Q: What does hybrid DFT (HSE06) give for the (110) surface of Mg2ZrTi in P4mm (4.2 Å film)?
A: The calculated electronic band gap is 0.0 eV.

Q: What does rev-vdW-DF2 give for Bi6SeS5Te3 in Cm, No. 8?
A: The calculated electronic band gap is 0.9 eV.

Q: What does hybrid DFT (HSE06) give for orthorhombic tungsten monophosphide (110) (t_film = 7.0 Å)?
A: The calculated electronic band gap is 0.0 eV.
Experimentally, bulk WP (Pnma) has a band gap of 0 eV (a metal, no gap).

Q: What does hybrid DFT (HSE06) give for KH2NiPO5 (100) in Pmn2_1, No. 31 (t_film = 8.3 Å)?
A: The calculated electronic band gap is 4.4 eV.

Q: What does DFT (PBEsol) give for MoPAs in Cmc2_1, No. 36?
A: The calculated electronic band gap is 0.0 eV.

Task: estimate the HSEsol result for Ge2SnCl7F in Cm, No. 8.
Answer: calculated electronic band gap 2.6 eV

Task: estimate the HISS result for Zr3CAs in Cmcm, No. 63.
Answer: calculated electronic band gap 0.0 eV

Task: estimate the EV93 result for FeCuAs2O6 in R3 (remark: doubtful: the cells may be in different spin or electronic states, so their differences needn't come from the stated change).
Answer: calculated electronic band gap 0.0 eV

Task: estimate the hybrid DFT (HSE06) result for the (11-20) surface of cadmium(II) sulfide (CdS) in R3m, No. 160 (t_film = 6.2 Å).
Answer: calculated electronic band gap 2.9 eV
When bulk CdS (phase not stated) is measured, the band gap is 2.4 eV (direct, bulk).

Task: estimate the DFT (r2SCAN) result for TaIrSi (001) in Pnma, No. 62 (t_film = 7.3 Å).
Answer: calculated electronic band gap 0.0 eV

Task: estimate the hybrid DFT (HSE06) result for Cd4Se3Te (11-20) in R3m, No. 160 (t_film = 10.9 Å).
Answer: calculated electronic band gap 1.9 eV

Task: estimate the DFT (PBEsol) result for ScPdCuNi3 in R3m.
Answer: calculated electronic band gap 0.0 eV

Q: What does HISS give for the (010) surface of CaCO3-IIIb in P-1 (12.1 Å film)?
A: The calculated electronic band gap is 7.3 eV.

Task: estimate the DFT (r2SCAN) result for VPd (100) in P4/nmm, No. 129 (t_film = 4.6 Å).
Answer: calculated electronic band gap 0.0 eV

Q: What does hybrid DFT (HSE06) give for RbKAu2 in Amm2, No. 38 (remark: doubtful)?
A: The calculated electronic band gap is 0.3 eV.

Task: estimate the rev-vdW-DF2+U result for a (001) film of DyTiGe (about 8 Å thick, with Lu for the outermost Dy).
Answer: calculated electronic band gap 0.0 eV